1. InBa3S4Cl (space group I4/mcm): RPBE cell length a 8.614 Å, c-axis length 14.714 Å [experimental value: a = 8.361, c = 14.381 Å (296 K, diffraction)]
2. AlB2-type MnB2 (space group P6/mmm): revPBE+D3 (remark: in its own antiferromagnetic order) total magnetic moment per atom 0.00 Bohr magnetons per atom [experimental value: saturation moment per atom = 0.0833 μB (AlB2 type, bulk magnetic measurements)]
3. MAX-phase V2GeC: PBE0 total magnetic moment per atom 0.00 Bohr magnetons per atom
4. A15 GaMo3 (space group Pm-3n): r2SCAN0 cell length a 4.904 Å [experimental value: a = 4.932 Å (cubic)]
5. h-InYO3: r2SCAN+rVV10 crystal cohesive energy 6.02 eV per atom
6. rutile-type ZnF2: PBEsol, at 300 K with vibrations, on the crystal relaxed again in that volume 11.7 Å³ per atom [experimental value: volume = 11.56 Å³/atom (diffraction)]
7. Ba6SbB3S12 (space group P2_1/c): vdW-DF-cx cell length a 12.793 Å, lattice parameter b 20.946 Å, c-axis length 8.273 Å, lattice angle β 101.33 degrees
8. NaAsS2 (space group P2_1/c): SCAN cell length a 5.811 Å, lattice parameter b 11.469 Å, c-axis length 5.575 Å, lattice angle β 90.35 degrees
9. Ca(OH)2 (space group P-3m1): optB86b-vdW, Reuss's bound, as under hydrostatic pressure bulk modulus B 35 GPa [experimental value: bulk modulus = 33 GPa]
10. karrooite (MgTi2O5) (space group Cmcm): vdW-DF3-opt2 volume 11.4 Å³ per atom [experimental value: volume = 11.37 Å³/atom (diffraction)]
11. Cu2ZnGeSe4 (space group I-4), on the r2SCAN structure: HISS computed energy gap 1.48 eV [experimental value: band gap = 1.38 eV (powder, diffuse reflectance)]
12. L12 Rh3Sc: revTPSS cell length a 3.878 Å [experimental value: a = 3.909 Å (diffraction)]